Computed values

compound	symmetry	system	method	theoretical band gap [eV]	experimental value
In2O3	C2/m	-2% biaxial strain in the (100) plane	r2SCAN+D4	1.56	unstrained In2O3 (cubic, Ia-3): band gap = 2.8 eV (direct)
Al3P2As	P3m1	-1.6% biaxial strain in the (0001) plane	PBEsol	1.04	-
YNbO4	P-4m2	-	HSE06@PBE	3.80	YNbO4 (C2/c): band gap = 4.4 eV (transmittance)
Sn2CGe	R3m	-1% uniaxial strain along [1-100]	r2SCAN	0.00	-
ordered Ge0.5Si1.5C3	Cm	+2% biaxial strain in the (001) plane	AM05	0.00	-
Ba2ZrSnO6	P4/mmm	-	rSCAN	2.97	BaZr0.5Sn0.5O3 (alloy, Pm-3m): band gap = 4.2 eV (UV-vis diffuse reflectance at room temperature)
Au	-	-0.8% biaxial strain in the (001) plane	PBE	0.00	unstrained Au (Fm-3m): band gap = 0 eV (a metal, no gap)
ordered Sn0.25Si0.75O2	Immm	-	r2SCAN	4.14	-
ZrS	P4/nmm	-2.25% biaxial strain in the (001) plane	rev-vdW-DF2	0.00	unstrained ZrS (NaCl type, Fm-3m): band gap = 0 eV (a metal, no gap)
ScTi3C4	Cmmm	-	PBE	0.00	-
TiNiSi2	P4/mmm	+3% biaxial strain in the (001) plane, other dimensions held	r2SCAN	0.00	-
Mo3C	Pnma	-	WC	0.00	-